Simulation summary

| compound | symmetry | method | remark | cell volume per atom [Å³ per atom] | measured |
|---|---|---|---|---|---|
| Sc6PtCu5 | Cmmm | PET-OMat-S (machine-learned potential) | - | 17 | - |
| As1 Fe1 Te1 | P21/c, no. 14 | PET-OMat-S (machine-learned potential) | - | 18 | - |
| Cu1 In1 Sn1 | P42/mmc, no. 131 | MACE-MPA-0 (machine-learned potential) | - | 23 | - |
| CoRu3Ni3 | Imm2 | DFT-HSE06 | doubtful: the cell isn't fully relaxed | 13 | - |
| IrCo2Al | P4/mmm | DFT-r2SCAN | - | 12 | - |
| Pb4 S1 Se4 Sn1 | I4/m, no. 87 | DFT-PBEsol | - | 28 | - |
| Ga4B2P4SbAs | C222 | DFT-PBEsol | - | 18 | - |
| Pb2 S1 Sn1 Te2 | Cm, no. 8 | DFT-PBEsol | - | 30 | - |
| InGa7Al2As2Sb8 | Pm | DFT-PBEsol | - | 28 | - |
| Y2CoIr2Rh | C2/m | MACE-MPA-0 (machine-learned potential) | - | 18 | - |
| Gd2 O7 Si2 | P21/c, no. 14 | DFT-r2SCAN | - | 13 | Gd2 O7 Si2 (P-1): volume 12.29 Å³/atom (diffraction) |
| TiSn2TaS8 | P2/m | r2SCAN+D3(BJ) | - | 22 | - |
| La3Pt2Si4 | C2/m | DFT-PBEsol | - | 22 | - |
| Hf1 Se3 | P21/m, no. 11 | rVV10 | - | 24 | - |
| Ge2 Si1 Sn1 | Imm2, no. 44 | PET-OMAD-S (machine-learned potential) | - | 25 | - |
| Mo1 S1 Se1 | Pnnm, no. 58 | r2SCAN+D3(BJ) | - | 19 | - |
| Ga2SeS | P2/m | DFT (LDA) | - | 22 | - |
| Bi1 Cs2 F6 | Fm-3m, no. 225 | DFT-r2SCAN | - | 22 | - |
| La2Co7PtSi2 | C2/m | MACE-MPA-0 (machine-learned potential) | - | 15 | - |
| O1 Pb2 Sb2 Sr2 | I4mm, no. 107 | DFT-r2SCAN | - | 29 | - |
| Sc4Mo4B3C3 | P-1 | DFT-HSE06 | - | 13 | - |
| Ir8Ni | I4/mmm | DFT (LDA) | - | 14 | - |
| AlNbO4 | P21212 | SevenNet-l3i5 (machine-learned potential) | - | 11 | - |
| Eu2 H6 Ru1 | Fm-3m, no. 225 | DFT-PBEsol | - | 11 | - |